Within WC, Zn substituting for Au in AuInSn2 (space group P-6m2) (25% Zn) (remark: doubtful) is found to have a density of states within about 0.4 eV of the Fermi level of 0.517 states/eV per atom.
the cubic indium mononitride(110) surface (14.1-Å-thick slab) was studied in PBEsol, where its electron affinity equals 4.9 eV. Measurements on InN (P63mc) find an electron affinity of 5.8 eV (approximate value).
Within HSE06@PBE, SnSSe (space group Cm) is found to have a theoretical band gap of 1.4 eV. As measured, SnSSe (alloy, P-3m1) has a band gap of 1.59 eV (nanostructure, diffuse reflectance).
the Al2NP(11-20) surface (space group No. 156) (3.5-Å-thick slab) was studied in LAK, where its electron affinity equals 2.8 eV.
ordered Hf0.25Ti0.75Si (space group No. 47) was studied in MACE-MPA-0 (machine-learned potential), where its volume equals 15 Å³/atom.
Within HSE06@PBE, CsLaAsCl (space group R3m) is found to have a theoretical widest gap near the Fermi level of 2.569 eV and a theoretical gap between filled and empty levels of 2.569 eV.
Ru_B⁰ (6-fold site) in Ru2B3 (space group No. 194) (40-atom cell, B-rich growth conditions) was studied in r²SCAN, where its formation energy equals 8.1 eV.
ordered Hf0.5Ti0.5N (space group No. 123) was studied in SevenNet-l3i5 (machine-learned potential), where its elastic Debye temperature equals 551.8 K.
Si4C2SnGe (space group No. 6) was studied in r²SCAN, where its hole mass (harmonic mean over directions) equals 0.246 m_e and its energy of mixing from Si2CGe and Si2CSn in the Pmn21 structure equals 13.08 meV/atom.
Within LDA, a sheet of BN (space group P-6m2) (4 layers) is found to have a hole mass (harmonic mean over directions) of 0.890 m_e.
Within PBE0@PBE, diindium pentatelluride (space group No. 36) is found to have a theoretical band gap of 1.9 eV.
Within PBE, the vacancy-ordered double perovskite Rb2WCl6(111) surface (space group No. 225) (5.7-Å-thick slab) is found to have a density of states within about 0.2 eV of the Fermi level of 1.312 states/eV per atom.
Within PBEsol, In_Mo in molybdenum (substitution level 1/32) is found to have a substitution energy of 0.9 eV.
Within PBE+D3(BJ), AlIn2GaTeSe3 (space group No. 8) is found to have a density of 5.085 g/cm³, a mean distance to the nearest neighbour of 2.590 Å, a lattice constant a of 16.71 Å, a lattice constant b of 3.968 Å, a lattice constant c of 6.863 Å and a β of the conventional cell of 97.53 °.
Within optB86b-vdW, F_i⁰ in wurtzite zinc monosulfide (36-atom cell, Zn-rich growth conditions) (remark: doubtful: it includes the strain energy of another functional's geometry) is found to have a formation energy of -1.0 eV.
Within SevenNet-0 (machine-learned potential), HfSi2GeO8 (space group P-1) is found to have a transverse speed of sound in a polycrystal of 4.547 km/s and an elastic Debye temperature of 710.3 K.